Calculated properties

| crystal | space group | system | functional | remark | result | observed |
|---|---|---|---|---|---|---|
| Sr2HfTiO6 (strontium hafnium titanium oxide) | Amm2 | biaxial ε∥ = -1.5%, (001) plane | DFT (r2SCAN) | - | strain energy 6.364 meV atom⁻¹; average of the two in-plane principal stresses (tension taken as positive) -5.278 GPa | - |
| rock-salt CsI | - | - | DFT (r2SCAN) | - | volume 59.2 A^3/atom | CsI (Pm-3m): volume 47.62 Å³/atom (diffraction) |
| FeO2SSr | P4/mmm | - | DFT (LDA) | - | magnetic moment per atom 0.69 Bohr magnetons per atom | - |
| Ta-Cu compound TaCu5 | R-3c | - | WC | - | DOS within ~0.4 eV of EF 0.496 states/eV per atom | - |
| RbAgS (rubidium silver sulfide) | P4/nmm | - | DFT (PBEsol) | without LO-TO splitting | highest optical phonon frequency at Γ 221 cm⁻¹ | - |
| SnSi7 (tin silicide) | Pm | - | revPBE | doubtful: the gap is so narrow that the bands may be crossed or inverted | calculated direct gap Eg,dir 0.155 eV | - |
| GaTe (gallium telluride) | - | ultrathin sheet, isotropic in-plane strain of +2.4% | DFT (r2SCAN) | - | CBM depth below vacuum 3.82 eV | - |
| MgAlSe2I | P2/m | +3.6% shear strain between [001] and [010] | PBE0@PBE | doubtful: the k-points may have missed a band edge, or a crossing of bands | calculated band gap 2.63 eV | - |
| Mg4Zn3O7 (magnesium zinc oxide) | R-3m | 43% unlike-species pairs, R-3m ordering | DFT (PBE) | - | calculated direct gap Eg,dir 2.850 eV | - |
| WMoO6 (tungsten molybdenum oxide) | Pmma | - | DFT (PBEsol) | - | ΔHf -2.07 eV/atom | - |
| Li-In-Au-Sn compound LiInAuSn | F-43m | - | optB88-vdW | doubtful: it includes the strain energy of another functional's geometry | ΔHf -0.18 eV/atom | - |
| CoPd2Fe | P4/mmm | - | PET-OMat-S (machine-learned potential) | without LO-TO splitting | highest optical phonon frequency at Γ 228 cm⁻¹ | - |
| ramsdellite MnO2 | Pnma | - | DFT (PBE) | - | calculated direct gap Eg,dir 0.806 eV | MnO2 (pyrolusite, P42/mnm): band gap 0.25 eV |
| face-centered cubic Ag | - | - | DFT (r2SCAN) | - | bulk modulus B 104 GPa | bulk modulus 103.6 GPa |
| TiVO4 (titanium vanadium oxide) | Pmn2_1 | - | DFT (r2SCAN) | - | max. atomic spin moment ms 0.760 μB | - |
| Na6O2BrI | P4/mmm | +1% biaxial strain in the (100) plane, other dimensions held | MACE-MPA-0 (machine-learned potential) | - | strain energy 1.039 meV atom⁻¹; average of the two in-plane principal stresses (tension taken as positive) 0.782 GPa | - |
| Ba2ZrPbO6 | P4/mmm | - | revPBE | - | me* 0.19 m_e | - |
| In | I4/mmm | at 2 GPa | DFT (PBE) | - | DOS within ~0.2 eV of EF 0.455 states/eV per atom; average Fermi velocity 14.86 10⁵ m/s; directionally averaged bare plasma frequency 10.51 eV; in-plane Drude plasma frequency 10.66 eV; bare c-axis plasma frequency ωp,c 10.21 eV; bulk resistivity × MFP, directional mean 7.119 10⁻¹⁶ Ω m² | In (I4/mmm) at ambient pressure: plasma energy 10.9 eV (unrestricted Drude plus two-Lorentz fit) |
| L10 FePd | - | - | PET-OMat-S (machine-learned potential) | - | volume 13.8 A^3/atom | - |
| Ta3Nb3Ru2C4 (tantalum niobium ruthenium carbide) | P-3m1 | uniaxial [1-100] strain of +2% | MACE-MPA-0 (machine-learned potential) | - | strain energy 4.952 meV atom⁻¹; applied uniaxial stress (σ > 0 for tension) 6.067 GPa | - |
| NaLiGe2 | Imm2 | - | DFT (PBEsol) | - | volume 25.7 A^3/atom | - |
| ZnGeN2 | R3m | at 10 GPa | mBJ | - | calculated direct gap Eg,dir 0.219 eV | ZnGeN2 (Pna21): band gap 3.4 eV (vapor-liquid-solid grown, photoluminescence) |
| ZrTiO4 | P21212 | - | DFT (r2SCAN) | doubtful | reciprocal of the direction-averaged inverse hole effective mass 1.716 m_e | - |
| InGaS2 (indium gallium sulfide) | R3m | - | DFT (LDA) | - | bulk modulus B 37 GPa | - |
| MgCdZn2O4 (magnesium cadmium zinc oxide) | Pm | biaxial ε∥ = -1.6%, (001) plane | DFT (PBE) | - | largest Zn–ligand distance in the first coordination shell 2.038 Å; relative change in the (001) interplanar spacing 1.754 % | - |
| SiGe2N4 | P21/m | +4.5% shear strain between [001] and [010] | DFT (PBE) | - | reciprocal of the direction-averaged inverse hole effective mass 1.379 m_e; strain energy 5.681 meV atom⁻¹; shear stress τ 3.364 GPa | - |
| Ru-Ir-Co compound RuIrCo | P3m1 | biaxial ε∥ = -0.75%, (0001) plane | DFT (PBEsol) | - | magnetic moment per atom 0.00 Bohr magnetons per atom | - |
| AlGaAs2 (aluminum gallium arsenide) | Ima2 | - | DFT (LDA) | doubtful: it includes the strain energy of another functional's geometry | energy relative to the ordered P-4m2 structure -0.619 meV atom⁻¹ | - |
| ScYO3 | R-3c | - | DFT (LDA) | - | volume 13.4 A^3/atom | - |
| lonsdaleite (C) | - | - | SCC-DFTB (tight binding) | - | me* 0.51 m_e | C (diamond, Fd-3m): electron mass 0.386 m_e (single crystal, conductivity, time-resolved cyclotron resonance) |
| NaLiAu2Ge2 (sodium lithium gold germanide) | Imm2 | biaxial ε∥ = +2.4%, (100) plane | DFT (PBEsol) | - | volume 19.2 A^3/atom | - |
| BiSbSe2Te | - | ultrathin sheet, isotropic in-plane strain of +1.5% | DFT (LDA) | - | CBM depth below vacuum 5.13 eV | - |